LDA predicts that the barium aluminum hafnium oxide BaAl₂HfO₆ in R32, rhombohedral has a me* of 0.56 m0. r²SCAN gives the calcium hafnium tin oxide Ca₂HfSnO₆ in C2/m, monoclinic (on the lattice of Sr2HfSnO6) a theoretical Eg of 4.39 eV. HSE06@PBE predicts that a 2D sheet of GeTe (-1% biaxial strain in its plane) has an EA of 3.16 eV. PBEsol gives ordered Cd₀.₅Zn₀.₅Te in P3m1, trigonal (+3% biaxial strain in the (0001) plane) a unit cell dimension a of 4.542 Å, a c lattice constant of 7.165 Å, a D_calc of 5.616 g/cm^3, a ⟨dNN⟩ of 2.700 Å, a shortest Te–neighbor distance in the first coordination shell of 2.637 Å and a d_max from Te to its first coordination shell of 2.803 Å. PBE predicts that beta-Si₃N₄ has a volume per atom of 10.6 Å³/atom. Experimentally, it has a volume of 10.39 Å³/atom (200 K, diffraction). WC predicts that Pb₃STe₂ in P-3m1, trigonal has a volume per atom of 31.1 Å³/atom. HSE06 predicts that a 2D sheet of ordered W₀.₅Mo₀.₅S₁.₇₅Se₀.₂₅ (remark: doubtful) has an EA of 3.84 eV. r2SCAN+D3(BJ) predicts that Rb₄CdAsP in R3m, rhombohedral has a me* of 0.27 m0.